LaAg2Ga2 (space group No. 139) | PET-MAD-S 1.6 (machine-learned potential) (remark: without LO-TO splitting) | highest Γ-point phonon frequency: 210 cm-1
LaSc2In3 (space group No. 123) | r2SCAN+SOC | cell volume per atom: 25.0 Å3/atom
Ga2BiSbO8 (space group No. 71) | GGA-PBEsol | Hill shear modulus: 84.33 GPa | isotropic Young's modulus in the Voigt–Reuss–Hill (VRH) scheme: 218.9 GPa | polycrystalline Poisson's ratio ν (Hill average): 0.298 | polycrystalline longitudinal elastic wave velocity v_l: 6.332 km s⁻¹ | transverse acoustic velocity v_T in polycrystalline form: 3.399 km s⁻¹ | Debye temperature (elastic): 503.0 K
K2ThSnSeS3 (space group Pm) | r²SCAN | cell volume per atom: 29.0 Å3/atom
ZnAlBTe4 (space group No. 82) | LDA (remark: without LO-TO splitting) | highest Γ-point phonon frequency: 522 cm-1
In3GaP3Sb (space group No. 8) | HSEsol | calculated direct band gap: 0.183 eV
K3NaCu2As2 (space group Pm) | HSE06 | cell volume per atom: 26.9 Å3/atom
TaNb2P5 (space group No. 36) | TASK | density of states within about 0.4 eV of the Fermi energy: 0.378 states/eV per atom
Ag4S3O3 (space group No. 1), biaxially strained by +2% in the (100) plane | r²SCAN | lowest optical phonon frequency at Γ (imaginary shown as negative): 78.00 cm-1
Ca2In2S5 (space group No. 164), biaxially strained by -0.8% in the (0001) plane | r2SCAN+D3(BJ) | energy relative to the unstrained structure: 1.013 meV per atom | average in-plane stress (σ_xx + σ_yy)/2 (tensile > 0): -0.824 GPa
Sb2S2Se (space group R-3m) | r2SCAN+rVV10+SOC | calculated direct band gap: 0.518 eV; vs expt.: Sb2S2Se (alloy, Pnma): band gap 1.42 eV (film, optical transmission)
Ba3SrBi2O (space group No. 71) | MACE-MPA-0 (machine-learned potential) | formation energy: -1.49 eV per atom